Calculated properties

CdHg2Te3 [F222], (110) slab, d_slab = 6.0 Å by DFT (LDA) -> calculated smallest direct gap 1.016 eV
SrCO3 (strontium carbonate) [Ama2], (110) slab, d_slab = 8.0 Å by HISS -> calculated smallest direct gap 6.172 eV
Pb3ZnSTe3 [Amm2], (010) surface, 11.8 Å film by HSEsol -> calculated smallest direct gap 1.799 eV
Al2Ga3N2Sb3 [Cm], (010) slab, d_slab = 7.7 Å by DFT-HSE06 -> calculated smallest direct gap 1.684 eV
ordered Sn0.5Ge0.25Si0.25 [P21/m] by DFT-HSE06 -> calculated smallest direct gap 0.592 eV
NaO4S [P-1], (001) slab, d_slab = 17.3 Å by DFT-HSE06 -> calculated smallest direct gap 6.755 eV
CsNaPtAs2 [Cmcm] by DFT-r2SCAN -> calculated smallest direct gap 0.903 eV
IrO4Ta [C2/m], (001) slab, d_slab = 12.7 Å by OFR2 -> calculated smallest direct gap 0.312 eV
LuPo2Tl [R-3m], (11-20) slab, d_slab = 4.4 Å by DFT-PBEsol -> calculated smallest direct gap 1.598 eV
c-silicon, (311) slab, hydrogen-terminated film, 13.1 Å thick by DFT-HSE06 -> calculated smallest direct gap 1.891 eV, surface energy relative to the bulk and H2 molecules 0.350 J/m²; vs lab value: bulk Si (Fd-3m): smallest direct gap 3.4 eV (298 K, at Γ)
ordered In0.5Al0.5P0.75As0.25 [P3m1], (11-20) slab, d_slab = 10.1 Å by DFT-HSE06 -> calculated smallest direct gap 2.397 eV
B4P3As [P3m1] by DFT (LDA) -> calculated smallest direct gap 2.532 eV
ordered In0.2Al0.8As0.6Sb0.4 [Cm] by DFT-HSE06 -> calculated smallest direct gap 1.739 eV
BiInTe3 [P21/m], two-dimensional structure, 2-layer stack by rVV10 -> calculated smallest direct gap 0.317 eV
γ-tellurium dioxide by HISS -> calculated smallest direct gap 5.205 eV; vs lab value: TeO2 (alpha-TeO2 (paratellurite), P41212): smallest direct gap 3.79 eV (powder, diffuse reflectance spectroscopy)
Ag2Se4W [I-42m] by HISS -> calculated smallest direct gap 2.213 eV, hole mass (harmonic mean over directions) 0.643 m_e